Computed values

DFT-PBE gives FeKF$_{4}$ (space group Cmcm) a net magnetic moment of 0.0 μB per atom.

DFT-r2SCAN predicts that Fe$_{2}$V$_{3}$SiC$_{3}$ (space group P4/mmm) has a formation energy of -0.4 eV per atom.

DFT-r2SCAN gives ReAlGe (space group P4/mmm) a density of 11.10 g/cm³, a cohesive energy of 5.23 eV/atom and a states at Fermi level of 0.06 per eV per atom.

In experiments on AlCuSe2 (I-42d), the band gap is 2.6 eV. DFT-HSE06 gives CuAu-ordered AlCuSe$_{2}$ (space group P$\bar{4}$m2) a calculated band gap of 1.9 eV.

HSE06+D3 gives Hg$_{3}$Cs$_{2}$Ge$_{2}$ (space group I2$_{1}$3) a formation energy of -0.1 eV per atom.

DFT-PBE gives KBCl4 (space group I41/a) a density of 1.83 g/cm³ and a cohesive energy of 3.47 eV/atom.

r2SCAN+rVV10 predicts that CsCrS2 (space group Immm) has a density of 3.55 g/cm³, an energy above competing phases of 77 meV/atom and a cohesive energy of 3.82 eV/atom.

DFT-r2SCAN gives MnTh (space group Pm$\bar{3}$m) a net magnetic moment of 1.6 μB per atom.

DFT-HSE06 predicts that ZnYLiO$_{3}$ (space group P3m1) has a calculated least direct gap of 3.96 eV, a density of 4.51 g/cm³ and an energy above competing phases of 77 meV/atom.

DFT-PBE predicts that Nb$_{6}$LaS$_{8}$ (space group R$\bar{3}$) has a formation energy of -1.1 eV per atom.

r2SCAN+rVV10 predicts that BaPt3ZnSi4 (space group Cmcm) has a density of 9.37 g/cm³, an energy above competing phases of 30 meV/atom, a cohesive energy of 5.29 eV/atom and a states at Fermi level of 0.25 per eV per atom.

DFT-PBE gives Sn$_{4}$AgCs$_{5}$ (space group I$\bar{4}$m2) a density of 3.22 g/cm³ and a cohesive energy of 2.02 eV/atom.

DFT-PBE predicts that RuWB$_{4}$ (space group Pmmn) has a density of 9.82 g/cm³, a cohesive energy of 7.03 eV/atom and a states at Fermi level of 0.20 per eV per atom.

r2SCAN+U predicts that Ca2MnFeO5 (space group Ima2) has a density of 4.07 g/cm³.

r2SCAN+rVV10 predicts that RbBrCl (space group I4/mmm) has a formation energy of -1.5 eV per atom.

DFT-PBE predicts that SnAg$_{2}$La (space group Fm$\bar{3}$m) has a formation energy of -0.4 eV per atom.

DFT-HSE06 predicts that SnCu$_{2}$Cs$_{2}$Se$_{4}$ (space group Cm) has a volume of 32 Å³ per atom.

DFT-r2SCAN gives ordered GeSe$_{0.5}$S$_{1.5}$ (space group P222$_{1}$) a formation energy of -0.4 eV per atom.

DFT-r2SCAN gives Pb$_{3}$CaS$_{4}$ (space group Pm$\bar{3}$m) a volume of 26 Å³ per atom.

r2SCAN+rVV10 predicts that OsCs$_{2}$O$_{2}$Cl$_{4}$ (space group I4/mmm) has a shear modulus of 8 GPa and a Young's modulus of 21 GPa.

DFT-r2SCAN gives AgCsCl$_{3}$ (space group I4/mcm) a bulk modulus of 24 GPa.

DFT-r2SCAN predicts that AlMo$_{2}$Nb (space group P4$_{2}$/mmc) has a volume of 16 Å³ per atom.

Experimentally, Sc2ZnS4 (Fd-3m) has a band gap of 2.07 eV (powder, diffuse reflectance). HSE06 with spin-orbit coupling predicts that Sc$_{2}$ZnS$_{4}$ thiospinel has a calculated band gap of 1.5 eV.

r2SCAN+rVV10 gives UBi$_{2}$O$_{6}$ (space group P$\bar{3}$m1) a bulk modulus of 152 GPa.

DFT-HSE06 gives Sn$_{2}$PbRa$_{2}$S$_{5}$ (space group Pc) a calculated band gap of 2.0 eV.

DFT-r2SCAN predicts that LiKS (space group P4/nmm) has a density of 2.01 g/cm³, an energy above competing phases of -41 meV/atom and a cohesive energy of 3.22 eV/atom.

r2SCAN+U predicts that GaCoSr$_{2}$O$_{5}$ (space group P1) has a density of 5.34 g/cm³.

DFT-r2SCAN gives MnLi$_{2}$F$_{6}$ (space group Im$\bar{3}$) (remark: the magnetic order is undecided) a largest atomic moment of 2.44 μB and a magnetisation of 0.11 T.

r2SCAN+rVV10 predicts that Mo$_{2}$CuCl$_{7}$ (space group P$\bar{1}$) has a volume of 22 Å³ per atom.

DFT-PBEsol predicts that Sn$_{3}$Pt$_{2}$Ce$_{3}$ (space group Cmcm) has an energy to lift an f electron into the empty bands, in the Hubbard-I limit of 1.8 eV.

DFT-r2SCAN predicts that NiBe (space group P213) has a formation energy of -0.3 eV per atom.

DFT-r2SCAN gives Zn$_{4}$AgPt$_{3}$ (space group I4/mmm) a bulk modulus of 176 GPa.